How well do first-principles methods describe chalcopyrite CuInTe2?

### Young's modulus
| source | value | notes |
|---|---|---|
| BLYP | 46.1 GPa | calculated |
| r²SCAN+D3 | 57.8 GPa | calculated |
| PBE0 | 56.6 GPa | calculated |
| DFT (r2SCAN) | 57 GPa | calculated |
| optB86b-vdW | 49.5 GPa | calculated |
| revTPSS | 52 GPa | calculated |
| MS2 | 56.1 GPa | calculated |
| DFT (LDA) | 59.6 GPa | calculated |
| hybrid DFT (HSE06) | 55.9 GPa | calculated |
| HSEsol | 59.7 GPa | calculated |
| r²SCAN+rVV10 | 57 GPa | calculated |
| DFT-PBEsol | 54.96 GPa | calculated |
| rev-vdW-DF2 | 49.3 GPa | calculated |
| DFT-PBE | 50.7 GPa | calculated |
| experiment | 64 GPa | chalcopyrite, ultrasound |

### Longitudinal speed of sound
| source | value | notes |
|---|---|---|
| SCAN | 3.61 km/s | calculated |
| RPBE | 3.34 km/s | calculated |
| DFT-PBE | 3.46 km/s | calculated |
| DFT (LDA) | 3.7 km/s | calculated |
| DFT (r2SCAN) | 3.63 km/s | calculated |
| r²SCAN+D4 | 3.65 km/s | calculated |
| AM05 | 3.56 km/s | calculated |
| rev-vdW-DF2 | 3.46 km/s | calculated |
| revPBE+D3 | 3.54 km/s | calculated |
| BEEF-vdW | 3.33 km/s | calculated |
| MS2 | 3.61 km/s | calculated |
| r²SCAN+D3 | 3.66 km/s | calculated |
| DFT-PBEsol | 3.595 km/s | calculated |
| r²SCAN+rVV10 | 3.66 km/s | calculated |
| experiment | 3.516 km/s | polycrystal, 295 K, ultrasonic pulse-echo |

### Mean speed of sound
| source | value | notes |
|---|---|---|
| r²SCAN+rVV10 | 2.1 km/s | calculated |
| experiment | 2.072 km/s | polycrystal, 295 K, Debye average of ultrasonic pulse-echo speeds |